Computed values

## tetragonal VTaC2 [P4/mmm, #123], (110) facet, d_slab = 8.7 Å
PBE results
mean distance to the nearest neighbour: 2.076 Å
distance between the film's outermost nuclei: 6.641 Å
shortest distance between two atoms: 1.939 Å

## orthorhombic MgSiN2 [Pna21], (010) surface, 12.9 Å film
HSE06@PBE results
calculated smallest direct gap: 4.549 eV
lab value: MgSiN2 (Pna21): smallest direct gap 6.35 eV (film, optical transmittance)

## trigonal CdZn3S4 [P3m1, #156], antimony-on-cadmium substitution, 1 out of 4
PBE results
remark: doubtful: the moment doesn't fit the electron count, so bands are partly filled on this k-mesh
net spin moment of the cell: 0.889 μB
largest spin moment on one atom: 0.163 μB

## In2TeSe [Cm], sheet, 2 layers
LDA results
calculated smallest direct gap: 0.846 eV

## HfSe [P-6m2], (11-20) surface, 7.0 Å film
rSCAN results
remark: doubtful: the gap is so narrow that the bands may be crossed or inverted
calculated band gap: 0.13 eV

## rhombohedral Be3CdS3Se [R3m, #160], (11-20) facet, d_slab = 7.2 Å
HSE03 results
ionization energy: 6.11 eV

## trigonal CdSiCTe [P3m1, #156], (11-20) facet, d_slab = 7.7 Å
PBE results
calculated smallest direct gap: 0.703 eV

## NiPdGe2 [Pmn21], (100) surface, 8.8 Å film
PET-OMat-S (machine-learned potential) results
surface energy: 1.10 J/m2

## MgZn3O4 [P3m1], (11-20) surface, 4.9 Å film
HSE06@PBE results
calculated smallest direct gap: 3.577 eV
lab value: MgZn3O4 (alloy, P63mc): band gap 3.83 eV (film, optical absorption)

## tetragonal Hf2TiC3 [I4/mmm, #139], boron-on-carbon substitution (next to 5 Hf and 1 Ti), 1 out of 15
PBEsol results
density of states within about 0.4 eV of the Fermi level: 0.179 states/eV per atom

## rhombohedral LiSbTi2S6 [R3, #146]
HSE06 results
calculated widest gap near the Fermi level: 1.135 eV
calculated gap between filled and empty levels: 1.135 eV

## PbSiN2 [P3m1], sheet, 2 layers
PBE+D3(BJ) results
mean distance to the nearest neighbour: 1.891 Å
height between the outermost atoms: 10.74 Å
mean spacing of the layers: 7.234 Å

## monoclinic GaAl5N6 [Cm, #8], neutral vacancy on the aluminum sublattice (site 5 of 5), 36-atom supercell
PBE results
calculated widest gap near the Fermi level: 3.094 eV
calculated gap between filled and empty levels: 0.331 eV

## 2H-SiC [P63mc], (10-10) surface, 13.3 Å film, hydrogen-capped
r²SCAN results
electron affinity: 2.11 eV

## trigonal BeCdHgSe3 [P3m1, #156]
HSE06 results
calculated smallest direct gap: 1.162 eV

## monoclinic W6C5 [C2/m, #12]
PBEsol results
lattice constant a: 5.268 Å
lattice constant b: 9.124 Å
lattice constant c: 5.246 Å
density: 16.24 g/cm³
mean distance to the nearest neighbour: 2.141 Å
β of the conventional cell: 109.4 °